When BaSrZrNbO6 (F-43m) is calculated with SevenNet-0 (machine-learned potential), the E_f is -3.00 eV/atom.
When orthorhombic WRuO4 (Cmmm) is calculated with DFT (r2SCAN) (remark: doubtful: it includes the strain energy of another functional's geometry), the E_f is -1.68 eV/atom.
We ran DFT (r2SCAN) on rhombohedral cobalt aluminide (CoAl) (R-3m) (remark: doubtful: it includes the strain energy of another functional's geometry) and found that its E_f is -0.16 eV/atom. Experiment gives CoAl (Pm-3m) a formation enthalpy of -110 kJ/mol, or -0.56 eV/atom.
When tetragonal Pt2NCl (P-4m2) is calculated with SCAN (remark: doubtful: it includes the strain energy of another functional's geometry), the E_f is 0.27 eV/atom.
When monoclinic SnSi2O6 (C2) is calculated with DFT (r2SCAN) (remark: doubtful: it includes the strain energy of another functional's geometry), the E_f is -2.53 eV/atom.
We ran r²SCAN+rVV10 on hexagonal Au2AgSn (P-6m2) (remark: doubtful: it includes the strain energy of another functional's geometry) and found that its E_f is 0.01 eV/atom.
When orthorhombic Hf2CAl (Imm2) is calculated with LAK (remark: doubtful: it includes the strain energy of another functional's geometry), the E_f is -0.25 eV/atom.
When W2PtGa5 (P4/mmm) is calculated with PW91 (remark: doubtful: it includes the strain energy of another functional's geometry), the E_f is 0.17 eV/atom.
When trigonal ScCu2GaO4 (P-3m1) is calculated with DFT (r2SCAN), the E_f is -2.02 eV/atom.
When B2 RuSc is calculated with DFT (LDA), the E_f is -0.56 eV/atom. As measured, it has a formation enthalpy of -89 kJ/mol (give or take 0.023, by direct synthesis calorimetry).
We ran DFT-PBE on monoclinic HfZr3O8 (C2/m) and found that its E_f is -3.41 eV/atom.
We ran DFT (r2SCAN) on tetragonal Mn3Ru3Sn2 (P4mm) (remark: doubtful: it includes the strain energy of another functional's geometry) and found that its E_f is 0.09 eV/atom.